DFT results

Mg2PbSbBr3 (P4/mmm) / RPBE / density of states within about 0.2 eV of the Fermi level: 0.121 states/eV per atom
ytterbium zirconium tungsten oxide (YbZrWO6) (P4mm) / GGA-PBE / density of states within about 0.2 eV of the Fermi level: 0.619 states/eV per atom
iron cobalt gallium carbide (Fe3Co3Ga2C) (P4mm) / GGA-PBE / density of states within about 0.2 eV of the Fermi level: 0.659 states/eV per atom / spin polarisation near the Fermi level: -63.51 % / largest spin moment on one atom: 2.313 μB
Ti (P6/mmm) / r²SCAN / density of states within about 0.2 eV of the Fermi level: 0.808 states/eV per atom / mean Fermi velocity: 2.160 10⁵ m/s / shear modulus (Hill average): 70.59 GPa / Young's modulus (Hill average): 176.7 GPa / energy relative to the hcp structure: -16.66 meV/atom / Poisson's ratio (Hill average): 0.252 [measured: shear modulus 60 GPa (polycrystal, resonant ultrasound), Young's modulus 152 GPa (polycrystal, resonant ultrasound); Ti (α hcp, P63/mmc): Poisson's ratio 0.32]
Ni-Fe compound NiFe (P-6m2), +1.5% shear deformation between [1-100] and [0001] / GGA-PBE / density of states within about 0.2 eV of the Fermi level: 0.888 states/eV per atom / mean Fermi velocity: 3.259 10⁵ m/s / spin polarisation near the Fermi level: -45.47 % / largest spin moment on one atom: 2.438 μB [measured: unstrained NiFe (alloy, Fm-3m): ordered moment 2.6 μB (for Fe, neutron diffuse scattering)]
AgAu7 (Fm-3m) / WC / density of states within about 0.2 eV of the Fermi level: 0.324 states/eV per atom
V-Fe-Au compound V6FeAu (Pm-3) / MS2 / density of states within about 0.2 eV of the Fermi level: 0.992 states/eV per atom
iron indium titanium oxide (FeIn2TiO6) (P-6m2) / LDA / density of states within about 0.2 eV of the Fermi level: 0.473 states/eV per atom / spin polarisation near the Fermi level: -64.12 % / largest spin moment on one atom: 2.069 μB